Calculated properties

r2SCANh run on PbCd7Be8O16 (space group I-4) finished: calculated band gap with SOC = 1.69 eV, ρ_calc = 6.55 g/cm^3, energy above the lowest-energy combination of other phases = 148 meV atom⁻¹
r2SCAN run on Y5SnTe4 (space group I4/m) finished: bulk modulus = 63 GPa
HSE06 run on Y3Mg3N (space group Fd-3m) finished: calculated band-gap energy = 0.00 eV
the study of adsorption in HSE06 (starting from r2SCAN+rVV10's structures) run on K2UF6 (space group P-62m), (10-11) surface finished: E_ads of CO (HSE06) = -0.12 eV
r2SCAN run on YNiGa3 (space group Pnma) finished: V/N = 17.1 A^3/atom
HSE06 run on PbFCl-type ZrOS finished: calculated band-gap energy = 1.66 eV
derived from HSE06, and from the study of doping limits (r2SCAN, against HSE06's band edges) run on B1 BaO finished: energy difference between the n-type and p-type doping limits = 3.75 eV
r2SCAN+rVV10 run on AgZn2InS4 (space group I-42m) finished: ionisation energy of a hydrogen-like donor = 30.7 meV, aB* of a hydrogen-like donor = 26.0 Å, static relative permittivity εr screening a point charge = 9.0
r2SCAN run on LaInS3 (space group Pnma) finished: enthalpy of formation = -1.64 eV atom⁻¹
the study of adsorption in BEEF-vdW (on RPBE's structures) run on Pd5InAs (space group P4/mmm), (112) face finished: standard deviation of the hydrogen adsorption energy over the BEEF-vdW ensemble = 0.11 eV, standard deviation of the oxygen adsorption energy over the BEEF-vdW ensemble = 0.24 eV, BEEF-vdW error estimate for the adsorption energy of hydrogen relative to that of oxygen = 0.20 eV
r2SCAN+rVV10 run on Bi2WO6 (space group C2/m) finished: V/N = 13.7 A^3/atom [measured: volume 14.40 Å³/atom (diffraction)]
r2SCAN run on ScMg2 (space group Cmcm), (001) face finished: surface energy = 0.93 J/m2